Simulation summary

Pb2SSe [R-3m, No. 166] was studied in PET-MAD-S 1.6 (machine-learned potential), where its average volume per atom equals 28.1 Å³/atom.
Within PET-MAD-S 1.6 (machine-learned potential), the titanium cobalt germanide Ti4Co7Ge6 [Im-3m, No. 229] is found to have an average volume per atom of 12.9 Å³/atom.
Within PBEsol, Ba3ZrTi2O9 [P4mm] (+2.25% biaxial strain in the (001) plane) is found to have an average volume per atom of 13.7 Å³/atom.
the gallium aluminum phosphide Ga4AlP5 [I-4, No. 82] was studied in PBE+D3, where its average volume per atom equals 20.8 Å³/atom.
AuCo2Sn intermetallic [P-6m2, No. 187] was studied in PBEsol, where its average volume per atom equals 16.3 Å³/atom.
the hafnium tin oxide HfSnO4 [I41/a, No. 88] (at 4 GPa) was studied in PBEsol, where its average volume per atom equals 11.0 Å³/atom.
InGaSn2O6 [R3] was studied in PBE, where its average volume per atom equals 13.1 Å³/atom.
Within PBEsol, Al2Ga2PAs3 [Cm, No. 8] (+2% [100] uniaxial strain) is found to have an average volume per atom of 22.4 Å³/atom.
10H-zinc sulphide (+1.5% [0001] uniaxial strain) was studied in PBE, where its average volume per atom equals 20.3 Å³/atom. In experiments on unstrained ZnS (10-layer polytype, P63mc), the volume is 19.76 Å³/atom (diffraction).
the mercury zinc telluride HgZnTe2 [P3m1, No. 156] was studied in Stillinger-Weber (force field), where its average volume per atom equals 30.9 Å³/atom.
Within PET-OMat-S (machine-learned potential), Al2In3P2Sb3 [Imm2, No. 44] is found to have an average volume per atom of 29.7 Å³/atom.
Within LDA, the titanium molybdenum rhenium telluride TiMo2ReTe8 [P-6m2, No. 187] is found to have an average volume per atom of 24.4 Å³/atom.
hexagonal diamond Si [P63/mmc] was studied in SCC-DFTB (tight binding), where its average volume per atom equals 20.4 Å³/atom. In the lab, Si (Fd-3m) shows a volume of 20.02 Å³/atom (diffraction).
the indium gallium aluminum antimonide InGa2AlSb4 [Pmm2, No. 25] (-1.5% [100] uniaxial strain) was studied in r2SCAN, where its average volume per atom equals 30.3 Å³/atom.
Within PBE, zinc arsenide [Ia-3, No. 206] (under biaxial strain of -2% in the (001) plane) is found to have an average volume per atom of 20.8 Å³/atom. Experiment gives unstrained Zn3As2 (Pn-3m) a volume of 19.61 Å³/atom (diffraction).
Within PET-OMAD-S (machine-learned potential), the calcium gallium arsenide Ca5Ga2As6 [Pbam, No. 55] (under biaxial strain of -2.4% in the (100) plane) is found to have an average volume per atom of 22.4 Å³/atom. Experimentally, unstrained Ca5Ga2As6 (Pbam) has a volume of 23.90 Å³/atom (diffraction).
GaBSb2 [P3m1, No. 156] was studied in PET-OMAD-S (machine-learned potential), where its average volume per atom equals 22.7 Å³/atom.
Within PBEsol, Co2Cu [P-3m1] is found to have an average volume per atom of 10.7 Å³/atom.
Sn2CGe [Pmn21] was studied in PET-OMat-S (machine-learned potential), where its average volume per atom equals 22.3 Å³/atom.
the gallium aluminum phosphide GaAl2P3 [P3m1, No. 156] was studied in PET-OMAD-S+D3(BJ) (machine-learned potential), where its average volume per atom equals 19.8 Å³/atom.
Within PBEsol, ScInC3N6 [R3c] is found to have an average volume per atom of 13.8 Å³/atom.
GeSi2O6 [C2, No. 5] (under biaxial strain of +1.6% in the (001) plane) was studied in rigid-ion Morse (force field), where its average volume per atom equals 14.2 Å³/atom.
defect chalcopyrite zinc gallium selenide [I-4, No. 82] was studied in PBEsol, where its average volume per atom equals 23.6 Å³/atom.
Within SCAN, hafnia [P42/nmc, No. 137] is found to have an average volume per atom of 10.9 Å³/atom. Experiment gives HfO2 (P21/c) a volume of 11.53 Å³/atom (diffraction).